First-principles data

We ran DFT (PBEsol) on BiTiF6 [R-3] (+1.5% uniaxial strain parallel to [0001]) and found that its net magnetic moment μ is 0.1 μB per atom.

When V5Te4 [I4/m] (at 6 GPa) is calculated with r2SCAN meta-GGA (remark: doubtful: the run may have ended in a false, metastable or unconverged electronic or spin state), the cell volume per atom is 19 Å3/atom.

When Ag2CdGeS4 [Pmn21] is calculated with PBE0, the calculated lowest direct bandgap is 2.475 eV and the median optical transition energy is 7.503 eV. In experiments on Ag2CdGeS4 (Pna21), the band gap is 2.32 eV (UV/vis/NIR diffuse reflectance).

When Ni5Si [Cmmm] is calculated with DFT (PBEsol), the longest Si bond length in the first coordination shell is 2.469 Å.